Compound; Symmetry; Case; measured; Method; Theoretical bandgap [eV]
YScNb3C4; #8; +2.4% biaxial strain in the (001) plane; -; rev-vdW-DF2; 0.0
palmierite-type Ba3Nb2O8; R-3m; at 3 GPa; -; M08-SO; 8.3
MnAu8Cu2; #12; +1.5% biaxial strain in the (100) plane; -; PBEsol+DMFT; 0.0
Co3Ni3Cu; #8; -; -; GAM; 0.0
C18H22Al2O4Se2; P-1; at 3 GPa; -; r2SCAN+rVV10; 3.6
CdMnSSe; #25; -; -; r2SCAN; 0.7
ZrTiTa2Hf4Ge4; Pmm2; -; -; vdW-DF; 0.0
FeB; #63; spins 120° spiral; FeB (Pnma): band gap 0 eV (a metal, no gap); LDA; 0.0
Pd7Al3; C2/m; -1.6% biaxial strain in the (010) plane; -; r2SCAN; 0.0
Mg3As2; C2/m; -; Mg3As2 (cubic, Ia-3): band gap 2.6 eV; DD-RSH-CAM; 1.6
CoCu4; #84; -; -; PBEsol+DMFT; 0.0
Ta2SnO6; C2/c; -1% uniaxial strain along [010]; -; DD-r2SCANH; 3.6
Ga2PAs; #115; -; Ga2PAs (alloy, F-43m): band gap 2.0 eV (300 K); PBEsol+D3(BJ); 1.0
palmierite-type Sr3V2O8; -; +3% biaxial strain in the (0001) plane, other dimensions held; unstrained Sr3V2O8 (R-3m): band gap 3.45 eV (powder, 295 K, UV-visible diffuse reflectance); B1WC; 5.1
In3Al5N7P; #156; -; -; PBEsol; 0.0
CuAgAl2Te4; #1; +3% biaxial strain in the (001) plane; -; SCAN0; 1.5